ZrGe3Si2N8 (Pm, No. 6)
functional: DFT-PBEsol
volume: 12.4 Å³ per atom

tetragonal PbTiO3 (P4mm), +1.6% biaxial strain in the (001) plane
functional: DFT-PBEsol
strain normal to the (001) plane: -3.426 %

tantalum(V) oxide (Ta2O5) (Pbam, No. 55), biaxial ε∥ = -3%, (001) plane
functional: DFT-PBEsol
energy relative to the unstrained cell: 8.644 meV/atom
mean in-plane stress, positive in tension: -2.621 GPa

WRe3S3Se5 (Pm)
functional: r2SCAN+rVV10
density of states within about 0.4 eV of the Fermi level: 0.335 states/eV per atom

GeZrO4 (P21/c, No. 14)
functional: MACE-MPA-0 (machine-learned potential)
volume: 11.4 Å³ per atom
measured: GeZrO4 (I41/a): volume 10.41 Å³/atom (diffraction)

CaPbSn2O6 (P4/mmm)
functional: HSE06@PBE
computed smallest direct gap: 4.426 eV

molybdenum trisulphide (MoS3), nanosheet
functional: DFT-r2SCAN
remark: doubtful: the cells may differ in a second way, such as a distortion that only some of them made, so their differences needn't come from the stated change
electron affinity: 5.49 eV

WRe3O12 (Pmm2, No. 25)
functional: DFT (LDA)
formation energy: -1.98 eV per atom

rock-salt germanium carbide
functional: WC
remark: doubtful: it includes the strain energy of another functional's geometry
energy relative to the P3m1 structure: 800.7 meV/atom

ordered Ge1.5Si1.5N4 (R3, No. 146), biaxial ε∥ = -1.5%, (0001) plane
functional: GLLB-SC
remark: doubtful
hole mass (harmonic mean over directions): 1.346 m_e

ZrHf3Si2Ge2 (Pmm2, No. 25)
functional: DFT-PBEsol
volume: 17.9 Å³ per atom

NiAg (P-6m2, No. 187)
functional: revPBE
bulk modulus: 124 GPa

2H-tin(IV) sulfide (P-3m1, No. 164), +2% axial strain in the [1-100] direction
functional: PBE+D3(BJ)
volume: 22.7 Å³ per atom

Bi4P2Te5Se (P3m1), +1% biaxial strain in the (10-10) plane
functional: optB88-vdW
energy relative to the unstrained cell: 1.248 meV/atom
mean in-plane stress, positive in tension: 0.631 GPa

monoclinic sodium hydroxide (P21/m, No. 11), biaxial ε∥ = -1%, (001) plane
functional: PBE+D4
remark: doubtful
hole mass (harmonic mean over directions): 1.350 m_e

Li2CdSiSe4 (I-4, No. 82)
functional: DFT-PBE
shear modulus (Hill average): 14.58 GPa
Young's modulus (Hill average): 38.12 GPa
elastic constant C11: 46.42 GPa
elastic constant C12: 22.47 GPa
elastic constant C13: 28.38 GPa